PBE+D3(BJ) gives 4H-SnS2 (space group P63mc) an E_f of -0.53 eV atom⁻¹. As measured, SnS2 (P-3m1) has a formation enthalpy of -167 kJ/mol (298 K).

PBEsol gives the aluminum oxide Al2O3 (space group R3m) (biaxially strained by -3% in the (0001) plane) a V/N of 8.7 Å^3/atom. In experiments on unstrained Al2O3 (R-3c), the volume is 8.47 Å³/atom (diffraction).

r2SCAN predicts that ZrHfSrEuO6 (space group F-43m) (P = 2 GPa) has a V/N of 13.9 Å^3/atom.

PBE gives Ga2AlNAs2 (space group Imm2) a V/N of 18.6 Å^3/atom.